When neutral V_Tl in monoclinic Na1 S3 Tl1 in Cm (30-site supercell, all Δμ = 0 relative to the elemental phases) is calculated with r2SCAN, the formation energy is 1.37 eV.

We ran HSE06 on a rhombohedral Ni4 Sn2 Y1 Zn1(11-20) slab in R-3m (d_slab = 4.2 Å) and found that its DOS within ~0.2 eV of EF is 0.612 states/eV per atom.

When a neutral In-on-S antisite (site 2 of 4) in InGa3S4 in R3m (32-atom cell) is calculated with r²SCAN+D3(BJ), the average nearest-neighbor outward relaxation at the defect site is -0.037 Å and the largest host-atom relaxation distance is 0.244 Å.

We ran r2SCAN on triclinic Ba1 Pd2 Sb1 Sn1 in P-1 and found that its DOS within ~0.4 eV of EF is 0.501 states/eV per atom.

When neutral V_Ru in tetragonal C2 Mn1 Ru1 Y1 in I-4m2 (cell size N_atoms = 25) is calculated with PBEsol, the DOS within ~0.4 eV of EF is 0.616 states/eV per atom, the spin polarisation near the Fermi level is -5.92 % and the maximum local spin moment is 0.569 μB.

We ran HSE06 on a tetragonal Ir4 Ni1 W5(101) slab in P4/mmm (d_slab = 10.8 Å) (remark: doubtful: it includes the strain energy of another functional's geometry) and found that its surface energy per unit area is 3.48 J/m².

We ran r2SCAN on Y_La in tetragonal Al4 Ge2 La2 Ni1 in I4/mmm (site fraction 1/8) and found that its energy of substitution is -0.08 eV.

We ran OFR2 on neutral V_Au in tetragonal Au2 Cr1 in I4/mmm (24-atom host supercell, Au-rich regime) (remark: doubtful: it includes the strain energy of another functional's geometry) and found that its formation energy is 1.42 eV.

When an orthorhombic As1 Bi1 S3(001) slab in Pnma (d_slab = 19.5 Å) is calculated with PBEsol, the calculated direct band gap is 0.961 eV.

When neutral H_i in rhombohedral As1 Ga2 In2 P3 in R3m (48-site supercell, all Δμ = 0 relative to the elemental phases) is calculated with HSE06 (remark: doubtful: it includes the strain energy of another functional's geometry), the formation energy is 1.62 eV.

When the (110) surface of Y5Cu4Ga in P4/mmm (4.9 Å film) is calculated with HSE12s (remark: doubtful), the DOS within ~0.2 eV of EF is 0.936 states/eV per atom.

We ran PET-OMat-S (machine-learned potential) on an orthorhombic Hg2 Mg1 S1 Se2(010) slab in Cmc21 (d_slab = 7.3 Å) and found that its surface energy per unit area is 0.21 J/m².

We ran LDA on Sb_Si in monoclinic Ag2 In2 S6 Si1 in Cc (site fraction 1/4) (remark: doubtful: it includes the strain energy of another functional's geometry) and found that its energy of substitution is 3.19 eV.

We ran vdW-DF3-opt2 on neutral V_Ag in tetragonal Ag1 Rh2 Sc3 in P4/mmm (24-site supercell, all Δμ = 0 relative to the elemental phases) (remark: doubtful: it includes the strain energy of another functional's geometry) and found that its formation energy is 1.35 eV.

We ran HSE06 on monoclinic Ge3 S1 Se1 Te1 in Cm and found that its calculated band gap is 0.57 eV.

We ran r²SCAN+rVV10 on a tetragonal Ni6 S2 Si1(100) slab in I4mm (d_slab = 6.9 Å) and found that its E_vac − EF is 4.83 eV.

When Ni_Ge (site 1 of 3) in orthorhombic Al1 Ge4 La2 Zn3 in C222 (site fraction 1/12) is calculated with SOGGA, the DOS within ~0.4 eV of EF is 0.378 states/eV per atom.

We ran PBEsol on a (11-20)-oriented film of Ag1 Ba1 Si1 (roughly 11 angstroms thick, using the ordered phase's crystallographic axes, outermost silver atoms replaced by copper) and found that its average nearest-neighbor distance ⟨dNN⟩ is 2.687 Å, its thickness between the outermost atoms is 8.700 Å and its separation between a replacement atom and the closest atom in the rest of the thin film is 2.277 Å.

When Ru_Ir in cubic Al1 Ir1 V6 in Pm-3 (site fraction 1/4) is calculated with HSE06, the DOS within ~0.4 eV of EF is 0.611 states/eV per atom.

When NbMoSe4 in Cm is calculated with r²SCAN+D3(BJ), the average volume per atom is 21.1 Å³/atom.

When a nanosheet of rhombohedral Ge3 Te4 in R-3m (1-layer slab) is calculated with rVV10, the E_vac − EF is 5.07 eV.

When a tetragonal Pd1 Rh2(100) slab in I4/mmm (d_slab = 8.1 Å) is calculated with r²SCAN+SOC, the calculated band gap is 0.00 eV.

When tetragonal Bi1 O8 V2 Y1 in I-4m2 is calculated with HSE12+SOC, the calculated band gap is 4.42 eV. In experiments on Bi0.5Y0.5VO4 (alloy, I41/amd), the band gap is 2.7 eV (diffuse reflectance onset).

When a tetragonal Ag4 Ba1 Pd2(100) slab in I4/mmm (d_slab = 10.5 Å) is calculated with LDA (remark: doubtful: it includes the strain energy of another functional's geometry), the surface energy per unit area is 1.14 J/m².

We ran r2SCAN on hexagonal C1 Ga1 V2 in P63/mmc and found that its lattice parameter a is 2.917 Å and its unit-cell parameter c is 12.79 Å. When it is measured, a = 2.937, c = 12.875 Å (295 K, powder XRD).

When a neutral Ag-on-As antisite in CaAgAsO4 in I-4 (28-atom cell) is calculated with HSE12, the calculated widest band gap in the vicinity of the Fermi level is 2.160 eV and the calculated ε(lowest unoccupied) − ε(highest occupied) is 1.010 eV.

We ran PBEsol on a tetragonal Fe4 Mo1(101) slab in I4/m (d_slab = 7.9 Å) and found that its magnetic moment per atom is 1.72 Bohr magnetons per atom.

When neutral V_B in hexagonal Al1 B1 Ba1 F2 O3 in P63/m (cell size N_atoms = 48) is calculated with DD-r²SCANH, the calculated ε(lowest unoccupied) − ε(highest occupied) is 5.568 eV, the M_tot per cell is 3 μB and the maximum local spin moment is 0.856 μB.

When an orthorhombic B1 Pt2 Rh1(100) slab in Pmmn (d_slab = 6.9 Å) is calculated with HSE06, the E_vac − EF is 4.89 eV.

We ran mBEEF on neutral V_Ga (site 4 of 6) in trigonal As1 Ga6 P3 Sb2 in P3m1 (36-site supercell, all Δμ = 0 relative to the elemental phases) (remark: doubtful: it includes the strain energy of another functional's geometry) and found that its formation energy is 4.07 eV.

We ran MN15-L on S_P in hexagonal Mg1 Ni1 P1 in P63/mmc (site fraction 1/8) and found that its DOS within ~0.4 eV of EF is 0.432 states/eV per atom.

We ran r²SCAN+D4 on neutral F_i in orthorhombic Ba1 La1 N1 O1 in Pmc21 (32-site supercell, all Δμ = 0 relative to the elemental phases) (remark: doubtful: it includes the strain energy of another functional's geometry) and found that its formation energy is -4.60 eV.